- Ba3Pb3Ta4S16 in No. 12: GGA-PBE volume per atom 29.2 Å³ per atom
- rhombohedral perovskite LaAlO3, +1.6% biaxial strain parallel to (0001): HSE06+D3(BJ) calculated VBM–CBM gap 5.62 eV; vs experimental value: unstrained LaAlO3 (perovskite, R-3c): band gap 5.6 eV
- Ca3GeN in Pm-3m: SevenNet-0 (machine-learned potential) formation enthalpy -0.79 eV/atom
- RhO2, sheet: GGA-PBE lowest q = 0 optical phonon frequency ν_opt (minus sign if imaginary) 446.5 cm-1
- ordered Sn0.5Ge2.5N4 in No. 166: SevenNet-l3i5 (machine-learned potential) formation enthalpy 0.09 eV/atom
- Ba2LaTaO6 in No. 148: GGA-PBE volume per atom 16.5 Å³ per atom
- VNbSe4 in No. 65, +2% biaxial strain parallel to (001): GGA-PBEsol volume per atom 21.7 Å³ per atom
- ordered HgS0.5Se0.5 in No. 156: PET-OMat-S (machine-learned potential) (remark: without LO-TO splitting) highest optical phonon frequency at Γ 223 cm-1
- Hf2ZrTiO8 in I-42m: HSE calculated VBM–CBM gap 5.06 eV
- TiSiC2 in No. 156, +1.6% biaxial strain parallel to (11-20): GGA-PBEsol out-of-plane strain ε_⊥ for the (11-20) orientation -1.138 %
- Na2FeO4 in No. 63, -1.6% biaxial strain parallel to (001): GGA-PBE length of lattice vector a 5.809 Å, lattice parameter b 9.198 Å, lattice parameter c 7.295 Å, calculated density 2.826 g/cm3, average distance from each atom to its closest neighbor 1.856 Å, minimum first-shell distance around Fe 1.643 Å; vs experimental value: Na2FeO4 (Cmcm): a = 5.675, b = 9.349, c = 7.16 Å (powder, diffraction cell quoted from ICSD 50478, on the paper's own axes)
- AlBNP in P-6m2, -0.8% biaxial strain in the (0001) plane: DFT-LDA calculated VBM–CBM gap 0.60 eV
- Pb2ZrTiO6 in Pmm2: DFT-LDA (remark: doubtful) hole effective mass (harmonic mean over directions) 0.493 m₀
- CaSrTi2O6 in No. 99: GGA-PBEsol (remark: doubtful) hole effective mass (harmonic mean over directions) 1.440 m₀
- Al2B3N5 in R3m: PET-OMAD-S (machine-learned potential) formation enthalpy -1.09 eV/atom
- ordered Mg0.5Zn0.5O in No. 187: rigid-ion Morse (force field) volume per atom 11.0 Å³ per atom
- AuZn3 in No. 221: r²SCAN formation enthalpy -0.12 eV/atom; vs experimental value: AuZn3 (Pm-3n): formation enthalpy -93.8 kJ/mol (298 K)
- BaSr2Ti3O9 in P-3m1: GGA-PBEsol calculated direct gap E_g,dir 2.069 eV
- Ge2Sn2S2TeSe in No. 25: LAK (remark: doubtful: it includes the strain energy of another functional's geometry) formation enthalpy -0.14 eV/atom
- Cr4C3N in No. 221: PET-OMat-S (machine-learned potential) (remark: not the ground state) lowest q = 0 optical phonon frequency ν_opt (minus sign if imaginary) 19.39 cm-1
- Pb7CaZr8O24 in No. 221: MACE-MPA-0 (machine-learned potential) volume per atom 14.8 Å³ per atom
- R8 Ge in No. 148: PET-MAD-S 1.6 (machine-learned potential) volume per atom 20.9 Å³ per atom; vs experimental value: Ge (Fd-3m): volume 22.64 Å³/atom (298 K, diffraction)
- ordered Sn0.75Ge0.25O, sheet: GGA-PBE ionization energy 5.35 eV
- CdZn5O6 in P3m1, -1.5% biaxial strain in the (0001) plane, other dimensions held: HSE06@PBE calculated direct gap E_g,dir 1.723 eV